Simulation summary

Crystal & Symmetry & Case & Theory & Volume [Å³/atom] & measured \\
\hline
tetragonal CuZrSiP & No. 129 & - & r2SCAN & 15.2 & - \\
Ti5Mn4Cu & P4/mmm & - & r2SCAN & 13.7 & - \\
hexagonal Sc2SbTe & No. 194 & - & r2SCAN+rVV10 & 25.2 & - \\
AuGeTe & Pca21 & - & r2SCAN & 23.6 & - \\
cubic ZrSr6O8 & No. 225 & - & r2SCAN+rVV10 & 17.2 & - \\
As2Te3 & P21/m & - & HSE06+D3 & 26.1 & As2Te3 (C2/m): volume 28.45 Å³/atom (diffraction) \\
Nd2Co13Ru4 & R3m & - & r2SCAN & 14.0 & - \\
rhombohedral CaAl2O7B2 & No. 167 & - & r2SCAN & 13.1 & - \\
tetragonal VHf2Te2 & No. 139 & non-spin-polarized & r2SCAN+rVV10 & 23.1 & - \\
rhombohedral Sn15NiTe16 & No. 160 & - & r2SCAN+rVV10 & 31.1 & - \\
orthorhombic OsCo3O8 & No. 71 & - & r2SCAN & 9.1 & - \\
orthorhombic Nb3Sc2Ge3 & No. 38 & - & r2SCAN & 18.0 & - \\
cubic BeCd3Se4 & No. 215 & - & HSE06 & 25.4 & - \\
Ta2NbC2 & R-3m & - & r2SCAN & 12.8 & - \\
trigonal Nb2Ti2La2Ba3O15 & No. 164 & - & r2SCAN & 13.4 & - \\
YBiGeO5 & Pbca & - & r2SCAN & 14.1 & - \\